DFT results

2H-tungsten ditelluride, selenium incorporated on the tellurium sublattice (Se<sub>Te</sub>), sublattice concentration 1/16
functional: rev-vdW-DF2
substitution energy: -0.65 eV

tetragonal intermetallic Fe<sub>2</sub>Ni in #139, (110) surface plane, 7.0 Å thin film
functional: PBE
mean distance to the nearest neighbour: 2.457 Å
distance between the film's outermost nuclei: 5.227 Å
shortest distance between two atoms: 2.443 Å

alpha-alumina, (0001) surface plane, 6.6 Å thin film
functional: PBE
calculated smallest direct gap: 4.942 eV
measured: bulk Al2O3 (R-3c): band gap 8.8 eV

wurtzite AlAs in P63mc, Pb substituting for Al, 25% Pb
functional: SCAN
calculated widest gap near the Fermi level: 0.554 eV
calculated gap between filled and empty levels: 0.000 eV
measured: undoped AlAs (F-43m): band gap 2.17 eV (300 K, indirect)